Computed values

* Ga1 Se1, two-dimensional crystal: rev-vdW-DF2 ionization potential 6.0 eV
* Mo1 Ti1 V1 (Imma): DFT-r2SCAN calculated VBM–CBM gap 0.0 eV
* Ru: PET-OMat-S (machine-learned potential) atomic volume 14 Å³ per atom [observed: volume 13.55 Å³/atom (diffraction)]
* Mo1 Te2, two-dimensional crystal, two layers, parallel, Te over Te: PBE+D3(BJ) a-axis lattice constant 3.498 Å, avg. NN distance r<sub>NN</sub> 2.718 Å, vertical height h between the lowest and highest atoms 11.27 Å, spacing d between monolayer centers in the bilayer 7.635 Å
* In2GaAlAs4 (Pm): r²SCAN+D3(BJ) (remark: doubtful: it includes the strain energy of another functional's geometry) E<sub>form</sub> -0.4 eV/atom
* S2 W1, two-dimensional crystal, two layers, parallel, S over a hollow: DFT (LDA) interlayer binding energy of the bilayer 0.194 J/m^2
* Al1 Ga1 P2 (P-4m2), 3 + 3 superlattice: PBEsol+D3(BJ) harmonic average of the effective mass of holes over crystal directions 0.287 m₀
* I6 K1 Pb2 Tl1 (Amm2), 1 + 1 superlattice: DFT-PBEsol atomic volume 40 Å³ per atom
* Mo1 Se2, two-dimensional crystal: PET-OMAD-S+D3(BJ) (machine-learned potential) E<sub>form</sub> -0.5 eV/atom
* Al3 Li1 (I4/mmm): PET-MAD-S 1.6 (machine-learned potential) atomic volume 16 Å³ per atom
* HgAlGaS4 (I-4), 1 + 1 superlattice: DFT-PBEsol mass per unit volume 4.561 g/cm3, avg. NN distance r<sub>NN</sub> 2.308 Å, a-axis lattice constant 5.521 Å, c lattice constant 10.16 Å, average distance from Ga to its 4 nearest neighbors 2.284 Å, average distance from Al to its 4 nearest neighbors 2.266 Å
* Ga1 Te1, two-dimensional crystal, two layers, parallel, Te over Te: PBE+D3(BJ) E<sub>vac</sub> − E<sub>CBM</sub> 3.9 eV
* MgTe (Fm-3m): DFT-PBEsol calculated VBM–CBM gap 0.4 eV [observed: MgTe (phase not stated): band gap 3.49 eV]
* InAlAsP (Pmm2): DFT-PBE atomic volume 25 Å³ per atom
* CuPt-ordered InGaSb<sub>2</sub>: DFT-PBE E<sub>form</sub> -0.1 eV/atom
* As3 Ga2 In4 Sb3 (P-4m2), 1 + 1 superlattice: PET-OMat-S (machine-learned potential) E<sub>form</sub> -0.2 eV/atom